hexagonal ordered NbAs0.5P0.5 (space group P-6m2, No. 187) | DFT (PBEsol) (remark: doubtful) | phonon contribution to the basal-plane electrical resistivity at 300 K 37.73 μΩ cm | phonon-limited resistivity along the c axis at 300 K 13.80 μΩ cm | EPC constant λ 0.086 | electron mean free path λ (300 K) 20.34 nm
AlB2-type TaB2 | r2SCAN meta-GGA | phonon contribution to the basal-plane electrical resistivity at 300 K 11.74 μΩ cm | phonon-limited resistivity along the c axis at 300 K 11.67 μΩ cm | EPC constant λ 1.109 | electron mean free path λ (300 K) 5.594 nm; vs experimental value: resistivity 37 μΩ cm (hexagonal), resistivity 14 μΩ cm
hexagonal close-packed Lu | DFT (PBEsol) | phonon contribution to the basal-plane electrical resistivity at 300 K 53.07 μΩ cm | phonon-limited resistivity along the c axis at 300 K 24.56 μΩ cm | EPC constant λ 0.572 | electron mean free path λ (300 K) 2.703 nm; vs experimental value: resistivity 76.6 μΩ cm (in the basal plane, 295 K, handbook value), resistivity 34.7 μΩ cm (along c, 295 K, handbook value), electron–phonon coupling constant 0.31
shandite Ni3Sn2S2, at 7.5 GPa | DFT (PBEsol) | phonon contribution to the basal-plane electrical resistivity at 300 K 24.95 μΩ cm | phonon-limited resistivity along the c axis at 300 K 54.07 μΩ cm | EPC constant λ 0.342 | electron mean free path λ (300 K) 6.745 nm; vs experimental value: Ni3Sn2S2 (R-3m) at ambient pressure: resistivity 40 μΩ cm (polycrystal, 98% dense, 300 K, Linseis LSR3-800)
HfZrC (space group R3m) | r2SCAN meta-GGA | phonon contribution to the basal-plane electrical resistivity at 300 K 25.47 μΩ cm | phonon-limited resistivity along the c axis at 300 K 47.32 μΩ cm | EPC constant λ 0.494 | electron mean free path λ (300 K) 5.317 nm
tetragonal yttrium ruthenium silicide (YRu2Si2) (space group I4/mmm, No. 139) | DFT (PBEsol) | phonon contribution to the basal-plane electrical resistivity at 300 K 18.98 μΩ cm | phonon-limited resistivity along the c axis at 300 K 10.82 μΩ cm | EPC constant λ 0.288 | electron mean free path λ (300 K) 8.675 nm
hexagonal NbB2 | DFT (PBEsol) (remark: doubtful) | phonon contribution to the basal-plane electrical resistivity at 300 K 8.622 μΩ cm | phonon-limited resistivity along the c axis at 300 K 8.453 μΩ cm | EPC constant λ 0.688; vs experimental value: resistivity 32 μΩ cm (hexagonal), resistivity 12 μΩ cm (298 K, probably sintered sample), electron–phonon coupling constant 0.36 (polycrystal, by McMillan's formula, McMillan formula from calorimetric Tc and Debye temperature)
D022 TaAl3 (space group I4/mmm, No. 139) | r2SCAN meta-GGA (remark: doubtful) | phonon contribution to the basal-plane electrical resistivity at 300 K 22.66 μΩ cm | phonon-limited resistivity along the c axis at 300 K 23.72 μΩ cm | EPC constant λ 0.107 | electron mean free path λ (300 K) 34.14 nm; vs experimental value: resistivity 141.9 μΩ cm
rhombohedral InBNSb (space group R3m, No. 160) | DFT (PBEsol) (remark: doubtful) | phonon contribution to the basal-plane electrical resistivity at 300 K 34.06 μΩ cm | phonon-limited resistivity along the c axis at 300 K 64.76 μΩ cm | EPC constant λ 0.280 | electron mean free path λ (300 K) 15.11 nm
hexagonal titanium molybdenum aluminum carbide (TiMoAlC) (space group P63mc, No. 186) | r2SCAN meta-GGA | phonon contribution to the basal-plane electrical resistivity at 300 K 20.41 μΩ cm | phonon-limited resistivity along the c axis at 300 K 75.49 μΩ cm | EPC constant λ 0.343 | electron mean free path λ (300 K) 6.350 nm
L12 Ni3Ge, +1.6% uniaxial strain along [111] | DFT (PBEsol) (remark: doubtful) | phonon contribution to the basal-plane electrical resistivity at 300 K 37.34 μΩ cm | phonon-limited resistivity along the c axis at 300 K 39.53 μΩ cm | EPC constant λ 0.104 | electron mean free path λ (300 K) 12.02 nm
tetragonal calcium ruthenium phosphide (CaRu2P2) (space group I4/mmm, No. 139) | DFT (PBEsol) | phonon contribution to the basal-plane electrical resistivity at 300 K 17.73 μΩ cm | phonon-limited resistivity along the c axis at 300 K 12.35 μΩ cm | EPC constant λ 0.248 | electron mean free path λ (300 K) 11.72 nm
purple plague (AuAl2) (space group Fm-3m, No. 225), +2% biaxial strain in the (001) plane, other dimensions held | DFT (PBEsol) | phonon contribution to the basal-plane electrical resistivity at 300 K 6.245 μΩ cm | phonon-limited resistivity along the c axis at 300 K 6.439 μΩ cm | EPC constant λ 0.352 | electron mean free path λ (300 K) 17.45 nm; vs experimental value: unstrained AuAl2 (Fm-3m): resistivity 8 μΩ cm; unstrained AuAl2 (face-centred cubic, Fm-3m): resistivity 7.9 μΩ cm
Pt2Cu (space group P-3m1), on the lattice of Al2Cu | DFT (PBEsol) | phonon contribution to the basal-plane electrical resistivity at 300 K 10.02 μΩ cm | phonon-limited resistivity along the c axis at 300 K 9.372 μΩ cm | EPC constant λ 0.347 | electron mean free path λ (300 K) 7.097 nm
epsilon-ZrH2 (space group I4/mmm, No. 139), at 8 GPa | DFT (PBEsol) | phonon contribution to the basal-plane electrical resistivity at 300 K 10.42 μΩ cm | phonon-limited resistivity along the c axis at 300 K 10.01 μΩ cm | EPC constant λ 0.170 | electron mean free path λ (300 K) 20.01 nm
AuGa2 (space group Fm-3m), -1.5% biaxial strain in the (001) plane | DFT (PBEsol) | phonon contribution to the basal-plane electrical resistivity at 300 K 9.666 μΩ cm | phonon-limited resistivity along the c axis at 300 K 8.896 μΩ cm | EPC constant λ 0.513 | electron mean free path λ (300 K) 11.71 nm; vs experimental value: unstrained AuGa2 (Fm-3m): resistivity 13 μΩ cm (295 K, quoted from Jan et al.), resistivity 12.9 μΩ cm (293 K, quoted from Jan and Pearson); unstrained AuGa2 (fluorite, Fm-3m): electron–phonon coupling constant 0.442 (single crystal, by McMillan's formula, from measured Tc, assuming mu* = 0.1)
hcp Zn | DFT (PBEsol) | phonon contribution to the basal-plane electrical resistivity at 300 K 5.200 μΩ cm | phonon-limited resistivity along the c axis at 300 K 5.812 μΩ cm | EPC constant λ 0.390 | electron mean free path λ (300 K) 18.43 nm; vs experimental value: resistivity 5.39 μΩ cm (in the basal plane, at 273 K, on a single crystal), resistivity 6 μΩ cm (along c, heading says room temperature, text says near 0 C), electron–phonon coupling constant 0.37
tetragonal lanthanum copper silicide (LaCu2Si2) (space group I4/mmm, No. 139) | DFT (PBEsol) | phonon contribution to the basal-plane electrical resistivity at 300 K 12.40 μΩ cm | phonon-limited resistivity along the c axis at 300 K 11.77 μΩ cm | EPC constant λ 0.267 | electron mean free path λ (300 K) 13.30 nm
Nb2AlC MAX phase | r2SCAN meta-GGA | phonon contribution to the basal-plane electrical resistivity at 300 K 11.84 μΩ cm | phonon-limited resistivity along the c axis at 300 K 60.12 μΩ cm | EPC constant λ 0.345 | electron mean free path λ (300 K) 8.997 nm; vs experimental value: resistivity 39 μΩ cm (211 MAX phase, 300 K), resistivity 29 μΩ cm (300 K)
rutile-type RuO2, at 6 GPa | r2SCAN meta-GGA | phonon contribution to the basal-plane electrical resistivity at 300 K 29.14 μΩ cm | phonon-limited resistivity along the c axis at 300 K 35.04 μΩ cm | EPC constant λ 0.624 | electron mean free path λ (300 K) 5.716 nm; vs experimental value: RuO2 (P42/mnm) at ambient pressure: resistivity 40 μΩ cm (298 K), resistivity 36 μΩ cm (along c, 295 K, AC four-probe)
Ti2AlC MAX phase (space group P63/mmc), +3% biaxial strain in the (0001) plane, other dimensions held | DFT (PBEsol) | phonon contribution to the basal-plane electrical resistivity at 300 K 9.951 μΩ cm | phonon-limited resistivity along the c axis at 300 K 40.60 μΩ cm | EPC constant λ 0.163 | electron mean free path λ (300 K) 14.20 nm; vs experimental value: unstrained Ti2AlC (P63/mmc): resistivity 39 μΩ cm (300 K), resistivity 36 μΩ cm (295 K)
ZrTaC2 (space group P-6m2) | DFT (PBEsol) (remark: doubtful) | phonon contribution to the basal-plane electrical resistivity at 300 K 44.89 μΩ cm
α-Ti (space group P63/mmc), -1.5% biaxial strain in the (0001) plane | r2SCAN meta-GGA | phonon contribution to the basal-plane electrical resistivity at 300 K 43.66 μΩ cm | phonon-limited resistivity along the c axis at 300 K 40.62 μΩ cm | EPC constant λ 0.501 | electron mean free path λ (300 K) 3.195 nm; vs experimental value: unstrained Ti (P63/mmc): electron–phonon coupling constant 0.38 (by McMillan's formula, from Tc and Debye temperature, mu* = 0.13); unstrained Ti (hexagonal, P63/mmc): resistivity 48 μΩ cm (single crystal, along c, 298 K); unstrained Ti (α, hexagonal close-packed, P63/mmc): resistivity 45.35 μΩ cm (single crystal, in the basal plane, 298 K)
hexagonal TiW2CN2 (space group P-6m2, No. 187) | r2SCAN meta-GGA | phonon contribution to the basal-plane electrical resistivity at 300 K 19.47 μΩ cm | phonon-limited resistivity along the c axis at 300 K 89.54 μΩ cm | EPC constant λ 0.163 | electron mean free path λ (300 K) 11.65 nm